Calculated properties

PBEsol run on Co1 K2 Se2 (space group Ibam, no. 72), non-spin-polarized finished: cell parameter a = 6.837 Å, unit cell dimension b = 12.90 Å, c lattice constant = 6.047 Å, density = 3.676 g/cm³, ⟨dNN⟩ = 2.693 Å
PBE run on WC-type vanadium nitride finished: cell parameter a = 2.740 Å, c lattice constant = 2.646 Å, density = 6.272 g/cm³, ⟨dNN⟩ = 2.062 Å, minimum pair distance r_min around V sites = 2.062 Å; vs experiment: VN (rocksalt, Fm-3m): density = 6.04 g/cm³ (X-ray density)
PBEsol run on potassium hexafluorohafnate (space group C2/c, no. 15), (001)-plane biaxial strain: -1% finished: cell parameter a = 6.451 Å, unit cell dimension b = 11.29 Å, c lattice constant = 6.893 Å, density = 4.906 g/cm³, ⟨dNN⟩ = 2.190 Å, minimum first-shell distance around Hf = 2.022 Å; vs experiment: K2HfF6 (C2/c): a = 6.592, b = 11.485, c = 6.91 Å (diffraction, on the paper's own axes); unstrained K2HfF6 (C2/c): density = 4.76 g/cm³
rev-vdW-DF2 run on C2 Ge2 Hf1 Si3 (space group P3m1, no. 156) finished: cell parameter a = 3.166 Å, c lattice constant = 14.25 Å, density = 5.801 g/cm³, ⟨dNN⟩ = 2.081 Å
PBE run on beta-germanium nitride, (0001)-plane biaxial strain: -1% finished: cell parameter a = 8.048 Å, c lattice constant = 3.128 Å, density = 5.184 g/cm³, ⟨dNN⟩ = 1.845 Å, minimum first-shell distance around Ge = 1.839 Å, maximum first-shell bond length around germanium = 1.853 Å; vs experiment: unstrained Ge3N4 (rhombohedral, R-3): density = 5.25 g/cm³ (pycnometry); unstrained Ge3N4 (β, P63/m): a = 8.032, c = 3.078 Å
PBE run on sodium iron arsenide (space group P4/nmm, no. 129), uniaxial strain ε = +1% along [001] (remark: doubtful) finished: cell parameter a = 3.919 Å, c lattice constant = 6.962 Å, density = 4.776 g/cm³, ⟨dNN⟩ = 2.558 Å, minimum first-shell distance around Na = 2.991 Å, maximum first-shell bond length around sodium = 3.270 Å; vs experiment: unstrained NaFeAs (tetragonal, P4/nmm): a = 3.945, c = 6.997 Å (above structural transition at 52 K)
PBEsol run on Ge1 Ni2 Si1 (space group P21/m, no. 11), (001)-plane biaxial strain: +2% finished: cell parameter a = 5.343 Å, unit cell dimension b = 3.440 Å, c lattice constant = 11.03 Å, density = 7.146 g/cm³, ⟨dNN⟩ = 2.306 Å, minimum first-shell distance around Ni = 2.276 Å
PBEsol run on HfSi2CGe2 (space group P3m1) finished: cell parameter a = 3.128 Å, c lattice constant = 11.43 Å, density = 6.722 g/cm³, ⟨dNN⟩ = 2.207 Å
PBEsol run on Hg1 O2 Zn1 (space group P3m1, no. 156) finished: cell parameter a = 3.334 Å, c lattice constant = 5.922 Å, density = 8.677 g/cm³, ⟨dNN⟩ = 2.012 Å
PBEsol run on Sn3C2Ge (space group P63mc), -1.5% biaxial strain in the (11-20) plane finished: cell parameter a = 3.722 Å, c lattice constant = 18.93 Å, density = 6.537 g/cm³, ⟨dNN⟩ = 2.242 Å, minimum first-shell distance around Ge = 2.502 Å, maximum first-shell bond length around germanium = 2.601 Å
r²SCAN run on Cd1 Hg3 Mg1 Te6 Zn1 (space group P1, no. 1), uniaxial strain ε = +3.6% along [010] finished: cell parameter a = 7.457 Å, unit cell dimension b = 8.190 Å, c lattice constant = 7.893 Å, density = 6.323 g/cm³, ⟨dNN⟩ = 2.760 Å, minimum first-shell distance around Mg = 2.786 Å
PBE+D3(BJ) run on Bi4 S3 Te3 (space group R3m, no. 160), uniaxial strain ε = -1% along [1-100] finished: cell parameter a = 4.159 Å, c lattice constant = 57.88 Å, density = 7.508 g/cm³, ⟨dNN⟩ = 2.946 Å, minimum first-shell distance around Te = 3.013 Å, maximum first-shell bond length around tellurium = 3.031 Å
PBEsol run on In3GaPAs3 (space group Pmm2) finished: cell parameter a = 4.190 Å, unit cell dimension b = 4.194 Å, c lattice constant = 11.89 Å, density = 5.324 g/cm³, ⟨dNN⟩ = 2.545 Å, minimum first-shell distance around Ga = 2.489 Å
PBE run on Al4P3As (space group Amm2) finished: cell parameter a = 3.932 Å, unit cell dimension b = 7.865 Å, c lattice constant = 11.12 Å, density = 2.663 g/cm³, ⟨dNN⟩ = 2.395 Å, minimum first-shell distance around Al = 2.380 Å
PBE+U run on Mn1 O5 Sb2 (space group Cmc21, no. 36) finished: cell parameter a = 13.97 Å, unit cell dimension b = 5.775 Å, c lattice constant = 5.439 Å
PBEsol run on B8 Hf1 Mo1 Zr2 (space group Pmmm, no. 47) finished: cell parameter a = 3.125 Å, unit cell dimension b = 5.398 Å, c lattice constant = 6.821 Å, density = 7.842 g/cm³, ⟨dNN⟩ = 2.021 Å